Q: What does r2SCAN+D4 give for C$_{9}$H$_{3}$Cl$_{2}$NO$_{2}$S (C2/c, #15) (at 4.5 GPa) (remark: doubtful)?
A: The harmonic average of the effective mass of holes over crystal directions is 3.577 mₑ.

Task: estimate the DFT-PBEsol result for Li$_{2}$HgGeTe$_{2}$S$_{2}$ (C2, #5).
Answer: crystallographic density D$_{x}$ 4.946 g cm⁻³, average nearest-neighbor distance ⟨d$_{NN}$⟩ 2.433 Å, lattice parameter along the a axis 8.510 Å, unit-cell edge length b 11.24 Å, c lattice constant 5.878 Å and conventional unit cell angle β 133.6 degrees

Q: What does GLLB-SC give for B$_{7}$As$_{3}$Sb$_{4}$ (R3, #146)?
A: The effective mass of electrons is 0.30 mₑ.

Q: What does rev-vdW-DF2 give for ZrSnPtS$_{6}$ (P3m1, #156) (+1% biaxial strain in the (0001) plane, other dimensions held)?
A: The effective mass of electrons is 0.54 mₑ.

In the lab, CoPd3 (phase not stated) at ambient pressure shows an ordered moment of 2 μB (for Co, neutron diffraction).
Task: estimate the DFT (LDA) result for CoPd3 (R-3m) (at 10 GPa).
Answer: average DOS within approximately ±0.2 eV of the Fermi level 1.078 states/eV per atom, average band velocity magnitude at E$_{F}$ 3.616 10⁵ m/s, electron spin polarization in an energy window around E$_{F}$ -38.22 %, maximum spin magnetic moment on a single atom 1.946 Bohr magnetons and m$_{L}$ (most magnetic element) 0.110 Bohr magnetons

Q: What does rev-vdW-DF2 give for C$_{3}$Te$_{2}$ (Cmce, #64) (at 4 GPa)?
A: The average DOS within approximately ±0.4 eV of the Fermi level is 0.420 states/eV per atom.

Q: What does DFT-PBEsol give for LiBa$_{2}$PtO$_{6}$ (P4/mmm, #123) (P4/mmm order with 67% unlike pairs)?
A: The cell volume per atom is 13.1 Å3/atom.

Task: estimate the r2SCAN+D3(BJ) result for Si$_{4}$H$_{11}$NO$_{2}$Te (Pmn2$_{1}$, #31).
Answer: calculated band gap 3.27 eV

Q: What does r2SCAN+D3(BJ) give for C$_{10}$H$_{6}$B$_{2}$F$_{4}$N$_{4}$ (C2/m, #12) (at 2 GPa) (remark: without LO-TO splitting)?
A: The maximum zone-center phonon frequency (no LO-TO splitting) is 3491 cm^-1.

Q: What does r2SCAN+SOC give for RhNiCu$_{3}$Al$_{5}$ (P4mm, #99) (+1% biaxial strain in the (100) plane)?
A: The average DOS within approximately ±0.2 eV of the Fermi level is 0.296 states/eV per atom.

Task: estimate the DFT-PBEsol result for Ca$_{2}$LaPt$_{2}$PdCd$_{3}$ (Amm2, #38) (remark: without LO-TO splitting).
Answer: maximum zone-center phonon frequency (no LO-TO splitting) 189 cm^-1

Q: What does DFT-r2SCAN give for Be$_{4}$ZnTe$_{5}$ (R$\bar{3}$m, #166)?
A: The cell volume per atom is 20.3 Å3/atom.

Experiment gives Mo2GaC (P63/mmc) a band gap of 0 eV (a metal, no gap).
Q: What does DFT-HSE06 give for Mo2GaC (R3m)?
A: The calculated band gap is 0.00 eV.

Task: estimate the DFT-PBEsol result for Hf$_{2}$Al$_{2}$C (R$\bar{3}$m, #166).
Answer: crystallographic density D$_{x}$ 8.080 g cm⁻³, average nearest-neighbor distance ⟨d$_{NN}$⟩ 2.376 Å, lattice parameter along the a axis 3.211 Å, c lattice constant 29.20 Å and mean distance d$_{avg}$ of the 10 nearest atoms from the Al site 3.077 Å

Q: What does DFT-HSE06 give for Cd$_{4}$Zn$_{6}$TeS$_{3}$Se$_{6}$ (Pm, #6)?
A: The calculated lowest direct band-gap energy E$_{dir}$ is 1.828 eV.

Task: estimate the PBEsol+D3(BJ) result for GaAlSbAs (Pmm2, #25).
Answer: cell volume per atom 25.1 Å3/atom

Q: What does DFT (LDA) give for In$_{2}$SeS (P2/m, #10)?
A: The harmonic average of the effective mass of holes over crystal directions is 0.271 mₑ.

Q: What does evGW@r2SCAN give for SrAg$_{2}$GeS$_{2}$Se$_{2}$ (P1, #1) (-1% biaxial strain in the (010) plane)?
A: The calculated lowest direct band-gap energy E$_{dir}$ is 1.323 eV.

Q: What does r2SCAN+D3(BJ) give for C$_{10}$H$_{4}$Br$_{4}$N$_{2}$ (Cc, #9) (at 6 GPa) (remark: without LO-TO splitting)?
A: The maximum zone-center phonon frequency (no LO-TO splitting) is 3274 cm^-1.

Task: estimate the r2SCAN+D3(BJ) result for C$_{28}$H$_{22}$O$_{2}$S$_{4}$ (P2$_{1}$/c, #14) (at 3 GPa).
Answer: calculated band gap 1.07 eV

Task: estimate the DFT-r2SCAN result for La5As4P (R-3m).
Answer: crystallographic density D$_{x}$ 5.793 g cm⁻³, average nearest-neighbor distance ⟨d$_{NN}$⟩ 3.081 Å, lattice parameter along the a axis 4.364 Å, c lattice constant 53.44 Å and mean distance d$_{avg}$ of the 6 nearest atoms from the P site 3.052 Å

Task: estimate the PET-OMat-S (machine-learned potential) result for RbKCl$_{2}$F$_{12}$ (R$\bar{3}$, #148) (-1% biaxial strain in the (11-20) plane).
Answer: energy relative to the unstrained structure 0.341 meV/atom and ⟨σ$_{∥}$⟩ (tension positive) -0.333 GPa

Q: What does r2SCAN+D3(BJ) give for Pd$_{4}$In$_{3}$Sn$_{3}$ (P$\bar{1}$, #2)?
A: The calculated band gap is 0.00 eV.

Task: estimate the DFT-HSE06 result for NaLi$_{3}$ZrSe$_{2}$S$_{2}$ (Cmm2, #35).
Answer: calculated band gap 3.85 eV

Task: estimate the TM result for Ge3Si4C3 (R3m).
Answer: average DOS within approximately ±0.2 eV of the Fermi level 0.153 states/eV per atom

Q: What does MEAM (force field) give for V$_{5}$Pd (C2/m, #12) (remark: doubtful: it relaxed to a cell whose proportions differ from the given one's by over 8%)?
A: The G$_{VRH}$ is 48.54 GPa, the E$_{VRH}$ is 133.3 GPa, the Poisson's ratio (Voigt–Reuss–Hill average) is 0.373, the isotropic aggregate V$_{P}$ is 5.813 km s⁻¹, the transverse elastic wave velocity in the polycrystal is 2.615 km s⁻¹ and the θ$_{D}$ from elastic constants is 363.6 K.

Task: estimate the r2SCAN+rVV10 result for Ca$_{2}$VInAl$_{2}$S$_{8}$ (P$\bar{4}$2m, #111) (remark: doubtful).
Answer: harmonic average of the effective mass of holes over crystal directions 1.550 mₑ

Task: estimate the rev-vdW-DF2 result for TiMo$_{2}$TaTe$_{8}$ (P$\bar{6}$m2, #187).
Answer: ΔE$_{f}$ -0.35 eV atom⁻¹

Task: estimate the DFT-PBEsol result for Ag$_{3}$Sn (P6$_{3}$/mmc, #194).
Answer: average DOS within approximately ±0.2 eV of the Fermi level 0.260 states/eV per atom and total-energy difference E − E_Pmmn 8.39 meV/atom

Task: estimate the DFT-PBEsol result for Al2Ga2N3As (P3m1).
Answer: average DOS within approximately ±0.2 eV of the Fermi level 0.160 states/eV per atom

Task: estimate the DFT-PBEsol result for ScZr$_{2}$In$_{3}$ (Cmmm, #65) (-3.6% biaxial strain in the (010) plane).
Answer: cell volume per atom 20.5 Å3/atom

Task: estimate the SCAN result for Cd$_{2}$SnPbAs$_{2}$Sb$_{2}$ (P1, #1).
Answer: average DOS within approximately ±0.2 eV of the Fermi level 0.052 states/eV per atom